Simulation summary

caesium lead triiodide [Cmcm], ε_biax = +1.6% in the (001) plane
functional: B3LYP
threshold energy for strong absorption (10 per micrometer): 3.746 eV
spectral reflectance at 589 nm: 13.93 %
589 nm refractive index: 2.191
extinction coefficient κ (λ = 589 nm): 0.000
193 nm refractive index: 1.062
extinction coefficient κ (λ = 193 nm): 0.909
expt.: unstrained CsPbI3 (phase not stated): refractive index = 2.46 (at 435 nm)

ordered TiRhSb0.75As0.25 [P-43m]
functional: r2SCAN meta-GGA
ΔH_f: -0.95 eV/atom

D019 Ni3In, -2.4% axial strain in the [0001] direction
functional: DFT (PBEsol)
density of states within about 0.2 eV of the Fermi energy: 1.072 states/eV per atom
spin polarization around the Fermi energy: -33.99 %
maximum local spin moment: 0.163 Bohr magnetons
E_strain: 5.261 meV atom⁻¹
uniaxial stress (tension positive): -5.973 GPa

PtV2S6 [C2/m], under 3 GPa
functional: r2SCAN+D3(BJ)
first-shell V bond distance (max.): 2.458 Å
(V − V_0)/V_0: -5.465 %

ordered Ba0.8Ca0.2Te [R-3m], under biaxial strain of +3% in the (0001) plane, other dimensions fixed
functional: HSE06 hybrid DFT
theoretical direct gap E_g,dir: 2.859 eV
E_strain: 15.65 meV atom⁻¹
average in-plane normal stress (+ tensile, − compressive): 1.915 GPa

BaPb2Te3 [P-3m1], ε_biax = -0.5% in the (0001) plane
functional: AM05
conduction-band effective mass: 0.18 mₑ

silicon(IV) chloride [I-43m]
functional: QSGW
theoretical direct gap E_g,dir: 10.67 eV

CrSnS2 [R-3m], 120° spin spiral
functional: WC
density of states within about 0.4 eV of the Fermi energy: 0.537 states/eV per atom
maximum local spin moment: 2.509 Bohr magnetons
energy relative to the ferromagnetically initialized state: 0.092 meV per Cr atom

calcium indium oxide [I4/mmm]
functional: DFT-LDA
theoretical E_g: 0.54 eV
expt.: CaIn2O4 (orthorhombic, Pnma): band gap = 3.88 eV (powder, diffuse reflectance)

Ba4Zn6AlTlSn8 [I-42m]
functional: HSE03
theoretical E_g: 0.00 eV

ordered CaGe2Se1.5S1.5 [P2/m]
functional: DFT (PBEsol)
min. optical phonon freq. at Γ (imag. as negative): -76.77 cm⁻¹

ordered Tl2S0.5Se0.5 [C2/m], ε_biax = -1.6% in the (010) plane
functional: r2SCAN+rVV10
first-shell S bond distance (max.): 2.951 Å

WNi4Al3 [I4/mmm], -2% axial strain in the [001] direction
functional: HSE06 hybrid DFT
density of states within about 0.2 eV of the Fermi energy: 0.311 states/eV per atom

Mo3NP [Cmcm], in the unit cell of Cr3NP
functional: HSE06 hybrid DFT
density of states within about 0.2 eV of the Fermi energy: 0.439 states/eV per atom

ordered Mg0.2Zn0.4Hg0.4Te [Cm]
functional: WC
orientationally averaged effective hole mass (harmonic average): 0.145 mₑ

Zr5S4 [I4/m], under 5 GPa
functional: PET-OMat-S (machine-learned potential)
V/N: 19.4 Å3/atom

ordered Mg0.5Hg0.25Zn0.25Te [P3m1]
functional: WC
theoretical direct gap E_g,dir: 0.552 eV

Sr6AlInO2 [Fm-3m], +1.5% biaxial strain in the (001) plane, other dimensions held
functional: r2SCAN meta-GGA
mean NN distance: 2.831 Å
smallest first-neighbour distance of oxygen: 2.595 Å
first-shell O bond distance (max.): 2.634 Å

Ba2Au6Tl5Pb [Pm]
functional: r2SCAN meta-GGA
density of states within about 0.4 eV of the Fermi energy: 0.351 states/eV per atom

Mg4SnSe5 [R-3m], +2.25% shear, axes [0001] and [11-20]
functional: HSE06 hybrid DFT
remark: doubtful
conduction-band effective mass: 0.27 mₑ

VS2H [R3m]
functional: HSE06+D3(BJ)
conduction-band effective mass: 0.76 mₑ

K2ZnSe2 [Ibam]
functional: PET-OMat-S (machine-learned potential)
bulk elastic modulus: 21 GPa

Li3NbO4 [I-42m], on the lattice of Li3VO4
functional: DFT (PBEsol)
arithmetic mean of the Voigt and Reuss shear moduli: 30.12 GPa
E_VRH: 81.02 GPa
stiffness matrix element C11: 108.6 GPa
stiffness matrix element C12: 77.91 GPa
stiffness matrix element C13: 78.07 GPa

CH3Br [Cmc21]
functional: GLLB-SC
remark: doubtful
orientationally averaged effective hole mass (harmonic average): 3.228 mₑ

ordered Ba0.5Ca0.5Al2O4 [Pm]
functional: HSE06+BSE
binding energy of the lowest Q = 0 exciton: 0.828 eV
energy of the first bright exciton: 5.317 eV
spectral reflectance at 589 nm: 9.455 %
589 nm refractive index: 1.888

ZrSiS [P4/nmm], -1% biaxial strain in the (110) plane
functional: r2SCAN meta-GGA
cell length a: 3.546 Å
lattice constant c: 8.025 Å
theoretical density: 4.982 g/cm3
mean NN distance: 2.587 Å
smallest first-neighbour distance of silicon: 2.489 Å
first-shell Si bond distance (max.): 2.800 Å
expt.: unstrained ZrSiS (tetragonal, P4/nmm): a = 3.55 Å, density = 4.96 g/cm³ (calculated from X-ray cell)

C12H10Cl2HgN2O4 [P-1]
functional: r2SCANh
theoretical direct gap E_g,dir: 3.511 eV

ScTiCu4 [P4/mmm]
functional: DFT-LDA
remark: doubtful: it includes the strain energy of another functional's geometry
ΔH_f: -0.18 eV/atom

ordered InAs0.5P0.5 [P4/nmm]
functional: r2SCAN meta-GGA
density of states within about 0.4 eV of the Fermi energy: 0.436 states/eV per atom

AgPO3 [R-3]
functional: PET-OMat-S (machine-learned potential)
remark: without LO-TO splitting
highest-frequency Γ mode without LO–TO splitting: 844 cm⁻¹

La4Ti3O12 [R-3], +5.4% shear, axes [11-20] and [1-100]
functional: r2SCAN meta-GGA
conduction-band effective mass: 1.56 mₑ

SrPdNiAl5 [Imm2]
functional: vdW-DF2
density of states within about 0.2 eV of the Fermi energy: 0.328 states/eV per atom